W2Se3S (Cm, #8), under biaxial strain of +3% in the (100) plane, other dimensions fixed
functional: r²SCAN+rVV10
calculated lowest direct band-gap energy E_dir: 1.381 eV

PbHfSr2O6 (Fm-3m, #225)
functional: DFT-HSE06
calculated lowest direct band-gap energy E_dir: 3.850 eV

Bi2Co2TiZr (P-4m2, #115), at the lattice parameters of ZrTiCo2Sb2
functional: WC
calculated lowest direct band-gap energy E_dir: 1.030 eV

Y2O3 (R3m, #160)
functional: DFT-r2SCAN
calculated lowest direct band-gap energy E_dir: 3.615 eV
lab value: Y2O3 (Ia-3): band gap = 5.6 eV (approximate)

orthorhombic perovskite ZrSrO3 (Pnma, #62)
functional: HSEsol
calculated lowest direct band-gap energy E_dir: 5.352 eV

InBAsP (Pmn21, #31), -1.6% (001) biaxial strain
functional: HSE06@PBE
calculated lowest direct band-gap energy E_dir: 0.893 eV

GeSi2O6 (C222, #21)
functional: HSE06@PBE
calculated lowest direct band-gap energy E_dir: 6.454 eV

Zr3SrO6 (R32, #155)
functional: DFT-HSE06
remark: doubtful: the step to a band edge, which was taken from another method's bands, may not hold here
calculated lowest direct band-gap energy E_dir: 0.487 eV

TiO2 (Fm-3m, #225), at the lattice parameters of ZrO2
functional: WC
calculated lowest direct band-gap energy E_dir: 1.390 eV
lab value: unstrained TiO2 (anatase, I41/amd): smallest direct gap = 3.5 eV

Cu2S (P43212), +1% uniaxial strain along [110], other dimensions held
functional: PBE0
calculated lowest direct band-gap energy E_dir: 2.532 eV
lab value: Cu2S (γ (chalcocite), P21/c): smallest direct gap = 1.7 eV (film, 300 K, transmission and reflection)

cubic TaKO3, [111] axis strained uniaxially by -1.5%
functional: DFT-PBE
calculated lowest direct band-gap energy E_dir: 2.661 eV
lab value: unstrained TaKO3 (Pm-3m): smallest direct gap = 4.35 eV (single crystal, spectroscopic ellipsometry)

Si2N2O (Cmc21), -1% biaxial strain in the (100) plane
functional: DFT-PBEsol
calculated lowest direct band-gap energy E_dir: 5.026 eV